Calculated properties

- Rb2KVF6 (Fm-3m): GGA-PBEsol mass density 3.612 g/cm³, nearest-neighbor distance averaged over all atoms 2.227 angstrom, cell parameter a 8.835 angstrom, mean V-site bond distance (CN = 6) 1.931 angstrom; vs experiment: density = 3.59 g/cm³ (elpasolite, powder), a = 8.855 Å
- lithium manganese(II) phosphate (LiMnPO$_{4}$) (No. 148): GGA-PBEsol (remark: not the ground state) mass density 3.155 g/cm³, nearest-neighbor distance averaged over all atoms 1.660 angstrom, cell parameter a 4.971 angstrom, unit-cell edge length c 23.14 angstrom, minimum nearest-neighbour distance for Mn 2.091 angstrom; vs experiment: LiMnPO4 (lithiophilite, Pnma): density = 3.5 g/cm³
- NaYZr$_{2}$O$_{6}$ (No. 38): GGA-PBE mass density 4.545 g/cm³, nearest-neighbor distance averaged over all atoms 2.091 angstrom, cell parameter a 8.283 angstrom, cell length b 5.741 angstrom, unit-cell edge length c 5.998 angstrom, mean Y-site bond distance (CN = 5) 2.335 angstrom
- lead hafnium oxide (PbHfO$_{3}$) (No. 38): GGA-PBE mass density 9.891 g/cm³, nearest-neighbor distance averaged over all atoms 2.118 angstrom, cell parameter a 4.145 angstrom, cell length b 5.869 angstrom, unit-cell edge length c 5.985 angstrom, minimum nearest-neighbour distance for Pb 2.421 angstrom